Benchmark for tetragonal KN3

Lattice constant c: lab: 7.102 Å (tetragonal, single crystal, X-ray diffraction); 7.06 Å (tetragonal, F5_2) | calculated: r2SCAN 7.015 Å; HSE06+D3 6.959 Å; PBE 7.254 Å; revPBE+D3 7.152 Å; PBEsol 7.044 Å; revPBE 7.532 Å; PBE0 7.172 Å; LDA 6.741 Å; HSE06 7.175 Å; r²SCAN+D3 6.92 Å; RPBE 7.568 Å; r²SCAN0 7.007 Å; r²SCAN+rVV10 6.889 Å; B3LYP 7.241 Å
Formation energy: lab: -1.4 kJ/mol, or -0.00363 eV/atom (formation enthalpy, 298 K); -0.33 kcal/mol, or -0.00358 eV/atom (formation enthalpy) | calculated: HSE06 -0.056 eV/atom; r2SCAN -0.191 eV/atom; PBEsol -0.212 eV/atom; r²SCAN+D3 -0.239 eV/atom; revPBE -0.016 eV/atom; PET-MAD-S 1.6 (machine-learned potential) -0.246 eV/atom; PET-OMat-S (machine-learned potential) -0.24 eV/atom; RPA@r²SCAN -0.024 eV/atom; PBE+D3 -0.215 eV/atom; PBE -0.122 eV/atom; PBE0 -0.057 eV/atom; HSEsol -0.128 eV/atom; HSE06+D3 -0.16 eV/atom; LDA -0.647 eV/atom
Bulk modulus: lab: 18.6 GPa (powder, X-ray equation of state) | calculated: HSE06 20.85 GPa; PET-OMat-S (machine-learned potential) 19.57 GPa; r²SCAN+rVV10 27 GPa; PBEsol 22.85 GPa; r2SCAN 24 GPa; LDA 35.29 GPa
Static dielectric constant: lab: 6.9 | calculated: r²SCAN+D4 5.1; PBE+D3 5.56; SG4 6.153; HSEsol 5.61; HSE06 5.97; r2SCAN 5.225; PBE 6.38; BLYP 6.77; PBE0 5.96; PBEsol 5.844; LDA 5.18; r²SCAN+D3(BJ) 5.016; r²SCAN0 5.16; revPBE+D3 5.6
Volume: lab: 16.62 Å³/atom (diffraction) | calculated: r2SCAN 16.32 Å³/atom; MS1 17.02 Å³/atom; r²SCANh 16.27 Å³/atom; MACE-MPA-0 (machine-learned potential) 17.79 Å³/atom; LDA 14.68 Å³/atom; HSE06 17.02 Å³/atom; optPBE-vdW 16.72 Å³/atom; r²SCAN+D3(BJ) 15.85 Å³/atom; PBEsol 16.19 Å³/atom; PBE0 16.98 Å³/atom; RPBE 19.47 Å³/atom; WC 16.31 Å³/atom; PET-OMAD-S (machine-learned potential) 16.17 Å³/atom; r²SCAN0 16.18 Å³/atom
Electronic dielectric constant: lab: 2.3 | calculated: r²SCAN0 2.41; SG4 2.525; BLYP 2.41; r²SCAN, on the r²SCAN+D4 structure 2.5; r²SCANh 2.44; PBE 2.47; LDA 2.611; PBEsol 2.602; revPBE 2.32; r²SCAN shifted to the HSE06 gap 3.01; HSE06 2.4; revPBE+D3 2.47; PBE0 2.39; r2SCAN 2.48